First-principles data

- BaSnN2 (I-42d): PET-OMAD-S (machine-learned potential) volume per atom 18.3 Å^3/atom
- monoclinic ordered Mg0.25Cd0.5Zn0.25Se (Cm): N12 volume per atom 26.2 Å^3/atom
- trigonal RhPt2Ga2 (P-3m1): r²SCAN volume per atom 15.4 Å^3/atom
- trigonal Cd2SCl2 (P-3m1): r2SCAN+D3(BJ) volume per atom 22.8 Å^3/atom
- orthorhombic ZrSi2CGe2 (Imm2): BEEF-vdW volume per atom 19.2 Å^3/atom
- SrHg2Si2 (I4/mmm): rev-vdW-DF2 volume per atom 24.0 Å^3/atom
- cubic BaAsO3 (Fm-3m): GGA-PBEsol volume per atom 12.9 Å^3/atom
- hexagonal ordered Ti3Ge0.5Si0.5 (P-6m2): PET-OMat-S (machine-learned potential) volume per atom 15.9 Å^3/atom
- tetragonal BaGa2Po4 (I422): r²SCAN volume per atom 38.3 Å^3/atom
- hexagonal Au3InSb (P-6m2): HSE volume per atom 22.3 Å^3/atom
- tetragonal LuRu2P2 (I4/mmm): r²SCAN volume per atom 15.1 Å^3/atom
- rhombohedral AlBP2 (R3m), at 8 GPa: GGA-PBEsol volume per atom 14.8 Å^3/atom
- tetragonal Li2ZnGeTe4 (I-4): GGA-PBEsol volume per atom 29.1 Å^3/atom
- As2OS2 (Cmc21): MACE-MPA-0+D3(BJ) (machine-learned potential) volume per atom 19.1 Å^3/atom
- Si4GeC3 (P-43m), +1.6% biaxial strain in the (001) plane: GGA-PBEsol volume per atom 12.8 Å^3/atom
- GeSi3C3Sn (Cm): SevenNet-0 (machine-learned potential) volume per atom 13.8 Å^3/atom
- orthorhombic TaNbCN (Pmma): r²SCAN volume per atom 10.9 Å^3/atom
- tetragonal Ta3VCr8 (P-4m2): PET-OMat-S (machine-learned potential) volume per atom 13.5 Å^3/atom
- monoclinic BeCdSn2Sb3As (Cm): MACE-MPA-0 (machine-learned potential) volume per atom 30.1 Å^3/atom
- tetragonal Zr4PdZn (P4/mmm): r²SCAN volume per atom 20.1 Å^3/atom
- rhombohedral Ni5AuSn6 (R-3): r2SCAN+rVV10 volume per atom 17.7 Å^3/atom
- SiC (P63/mmc): SevenNet-l3i5 (machine-learned potential) volume per atom 8.5 Å^3/atom [experiment: SiC (R3m): volume 10.33 Å³/atom (diffraction)]
- Pb5S4Te (I-4m2): HISS volume per atom 37.6 Å^3/atom
- AgAlSe2 (R-3m): r²SCAN volume per atom 23.2 Å^3/atom [experiment: AgAlSe2 (I-42d): volume 23.83 Å³/atom (diffraction)]